Calculations on Ca2SnTe3(01-13) surface (P-3m1) with r²SCAN+rVV10 yield a surface energy of 0.42 J/m².
Calculations on the (110) surface of cubic SrTiO3 (Pm-3m) with r²SCAN+rVV10 yield an ionization potential of 6.38 eV. In the lab, SrTiO3 (cubic perovskite, Pm-3m) shows an ionisation energy of 7.5 eV ((001) face, photoelectron spectroscopy).
With DFT-r2SCAN, we obtain for Ti4Pd20AgAu11In4 (P2/m) a bulk modulus of 165 GPa.
Calculations on CsSiAsTe(100) surface (P-43m) with DFT-r2SCAN (remark: may be polar) yield a surface energy of 0.22 J/m².
With the study of adsorption in the RPA (on RPBE's orbitals and structures), we obtain for VRu3(001) surface (C2/m) (sites: 2) an energy of CO on one atom less that at its best other site, in the RPA of -0.18 eV.
Calculations on Ag6BiSbS8 (P-42m) with r²SCAN+rVV10 yield a volume of 24.2 Å³ per atom.
Calculations on Sr4Bi2O (I4/mmm) with DFT-HSE06 yield a calculated band gap of 1.42 eV.
Calculations on BaHg11 (I4_1/amd) (spin polarization neglected) with DFT-r2SCAN yield a volume of 26.9 Å³ per atom.
With r²SCAN+rVV10, we obtain for SiH2S(140) surface (Amm2) a surface energy of 0.13 J/m².
Calculations on Ta3Zn2N2 (P6_3/mmc) with DFT-r2SCAN yield a volume of 13.0 Å³ per atom.
Calculations on Zr3Ga2N2(0001) surface (R-3m) (sites: 2) with the study of adsorption in the RPA (on RPBE's orbitals and structures) yield an energy of CO on one atom less that at its best other site, in the RPA of -0.14 eV.
Calculations on Ba4Ti3O10 (Fmm2) with DFT-r2SCAN yield a formation energy of -3.37 eV per atom.
Calculations on PbCd14Te16(001) surface (P-42m) with r²SCAN+rVV10 yield an ionization potential of 4.89 eV.
Calculations on V3Ni10Al (C2/m) with DFT-r2SCAN yield a volume of 11.0 Å³ per atom.
With DFT-r2SCAN, we obtain for Al2Ti4N3(0001) surface (P-3m1) a work function of 4.06 eV.
With r²SCAN+rVV10, we obtain for Ba3GeO (R-3) a volume of 33.4 Å³ per atom.
Calculations on ordered Sr2ZrGe0.5Si0.5O6 (R-3) with DFT-r2SCAN yield a shear modulus of 105 GPa and a Young's modulus of 266 GPa.
Calculations on Ga2SbSe (P-3m1) with r²SCAN+D4 yield a formation energy of -0.34 eV per atom.
Calculations on Lu2ScAlO6 (P2_1/c) with r²SCAN0 yield a calculated band gap of 7.70 eV.
With DFT-r2SCAN, we obtain for RhIrP(201) surface (P4/nmm) a surface energy of 2.00 J/m².
Calculations on Cu2ReBr6 (Pnn2) with r²SCAN+rVV10 yield a largest atomic moment of 1.86 μB, a magnetisation of 0.00 T and a lead of parallel spins over the best other order of -24 meV per magnetic atom.
Calculations on Zn3Sc2N4 (P6_3/mmc) with DFT-r2SCAN yield a net magnetic moment of 0.00 μB per atom.
With r²SCAN+U+rVV10, we obtain for Li2Fe2O3(001) surface (C2) a surface energy of 0.70 J/m².
Calculations on BaGa4O7 (P312) with DFT-HSE06 yield a calculated band gap of 4.91 eV.
With r²SCAN+U, we obtain for the (100) surface of BeNiAl3BO8 (Pmc21) a surface energy of 1.43 J/m².
Calculations on Y4PoTe5 (Fdd2) with r²SCAN+rVV10 yield a volume of 35.0 Å³ per atom.
With DFT-r2SCAN, we obtain for K4BaTeBr4(110) surface (I4/m) (remark: about 0.3 eV more on a face of like energy) a semilocal ionisation energy of 3.86 eV and a semilocal electron affinity of 1.11 eV.
With DFT-r2SCAN, we obtain for Lu3Bi5O12 (I-43m) a volume of 16.1 Å³ per atom.
With DFT-PBEsol, we obtain for Ti7In2B12 (Immm) a volume of 10.2 Å³ per atom.
With DFT-r2SCAN, we obtain for Ta5C3N (Cm) a volume of 11.9 Å³ per atom.
Calculations on Ba3PO2N2H (Pnma) with DFT-r2SCAN yield a density of 5.37 g/cm³, an energy above competing phases of -29 meV/atom and a cohesive energy of 4.84 eV/atom.
With BEEF-vdW, on RPBE's structures, we obtain for ordered Pt2Ga0.5Al0.5Ge(001) surface (Pm) (slab: large) an adsorption energy of CO by BEEF-vdW of -0.76 eV.